Computed values

formula, symmetry, system, theory, remark, result, expt.
HgBi₂, "P-3m1, No. 164", (01-11) facet, r2SCAN+rVV10, -, work function 4.11 eV, -
Li₂Sr₅Ca₁₀Si₄S₁₈, "R-3m, No. 166", -, r2SCAN+rVV10 with independent particles and HSE06's gap, -, spread in the absorption edge across light polarizations 2.24 eV; ion-clamped dielectric constant within the independent-particle approximation (IPA) 5.15; photovoltaic efficiency limit for an absorber thickness of 500 nm 26.0 %; absorption coefficient at 589 nm 1.29 per μm, -
Sr₃Ca₂Pt₄Zn₂P₆, "P-3m1, No. 164", -, r²SCAN, -, "ħω_p (largest principal component) 5.31 eV; resistivity scaling figure of merit ρ_0 × λ 21.4 10⁻¹⁶ Ω m²; minimum ρλ over the transport axes 14.3 10⁻¹⁶ Ω m²; rms Fermi velocity 7.32 10⁵ m/s; plasma frequency anisotropy ω_p,mid/ω_p,min 17.7", -
CaInSi, "P3m1, No. 156", (10-11) facet, r²SCAN, -, surface energy σ 0.60 J/m2, -
Ca₂SnO₄, "Pbca, No. 61", -, r²SCAN, -, calculated E_g 3.76 eV, Ca2SnO4 (Pbam): band gap = 5.05 eV
rock-salt SnAs, "Fm-3m, No. 225", -, r²SCAN, -, E_form -0.05 eV per atom, -
hexagonal WC, -, -, r²SCAN, -, ratio of the second-largest to the largest principal plasma energy 1; planar-surface α_s 57 %; luminous transmittance in daylight (10 nm film) 27 %; plasmonic figure of merit −ε′/ε″ at 633 nm 0.00; R at 633 nm 43 %; reflectance difference between polarizations at 633 nm 4 points, -
KBa₂P, "R-3m, No. 166", -, r²SCAN, the magnetic order is undecided, largest atomic magnetic moment 0.04 μB; magnetization 0.04 T; abs(P(E_F)) 41 %, -
paraelectric LiNbO₃, -, -, "the Bethe-Salpeter equation (on r2SCAN's bands, from G0W0's gap), with any spin-orbit correction", -, "E_opt (lowest bright exciton, with any SOC correction) 3.98 eV", -
NaCuSi, "Pnma, No. 62", (111) facet, r²SCAN, -, work function 2.69 eV, -
SrAcGaTiO6, P4/nmm, -, "PBE0, of the electrons alone, at long wavelengths", -, birefringence δ 0.009; RI 2.106, -
AlSb, "Cm, No. 8", -, r2SCAN+rVV10, -, shear modulus of elasticity 26 GPa; tensile modulus 66 GPa, "AlSb (zincblende, F-43m): shear modulus = 31.1 GPa (isotropic polycrystal average), Young's modulus = 79.4 GPa (isotropic polycrystal average)"
ScZr, "R-3m, No. 166", (0001) facet, r2SCAN+D4, -, work function 3.85 eV, -
BaMgHgSb2, Pnma, "temperature: 300, mass of: Hg, mass: 112.4", "Boltzmann equation in r2SCAN+rVV10, with Hg's mass set to 112.4", -, "wave-like tunneling fraction of the lattice thermal conductivity at 300 K from the Boltzmann transport equation in r2SCAN with the mass of one element altered 26.56 %; four-phonon scattering fraction for heat-carrying modes at 300 K from the Boltzmann transport equation with r2SCAN and an altered atomic mass for one element 19.4 %; phonon mean free path at 50% cumulative lattice thermal conductivity at 300 K (BTE, r2SCAN, one element's mass changed) 8.0 nm; a-axis lattice thermal conductivity κ_lat at 300 K with mass substitution on one element (r2SCAN, phonon BTE) 0.34 W/(m K); κ_L along b at 300 K (r2SCAN, phonon BTE, modified mass for one element) 0.73 W/(m K); r²SCAN Boltzmann transport lattice thermal conductivity κ_lat along c at 300 K with an artificial mass for one element 0.47 W/(m K)", -
LiMgGa₂AlTe₄, "P2₁/c, No. 14", -, r2SCAN+rVV10, -, bulk modulus K 38 GPa, -
Zr₆BeAl₃C₈, "Pm, No. 6", -, r2SCAN+rVV10, -, volume per atom 12.0 Å3/atom, -
SrMoO₃, "Pm-3m, No. 221", start: r²SCAN, G0W0@r2SCAN, -, Fermi-level renormalisation factor Z from single-shot GW on r²SCAN 0.62; Fermi-level band narrowing in r2SCAN-based single-shot GW 7 %; G0W0 occupied bandwidth (r2SCAN starting point) 1.93 eV, -
Zn₂NiO₄, "P4₁22, No. 91", "(110) facet, spin polarization neglected", r2SCAN+U, -, surface energy σ 1.46 J/m2, -
FePd₂Cu, "P4/mmm, No. 123", -, r²SCAN, -, largest atomic magnetic moment 3.51 μB; magnetization 0.00 T; abs(P(E_F)) 0.00 %; min(E_non-FM) − E_FM -56 meV per magnetic atom, -
BiInS₂, "R-3m, No. 166", (0001) facet, r2SCAN+rVV10, -, E_vac − E_VBM 4.64 eV, -
Ca3YO4, I4/mmm, -, GGA-PBEsol, -, bulk modulus K 128 GPa, -
YSc₂O₄, "Cmcm, No. 63", (130) facet, r²SCAN, -, work function 2.64 eV, -
Th₂Ge₂NbN₇, "P-42₁m, No. 113", (201) facet, r²SCAN, -, surface energy σ 1.44 J/m2, -
brucite Mg(OH)₂, "P-3m1, No. 164", -, r2SCAN+rVV10, -, shear modulus of elasticity 46 GPa; tensile modulus 109 GPa, shear modulus = 35.8 GPa (Brillouin elastic constants)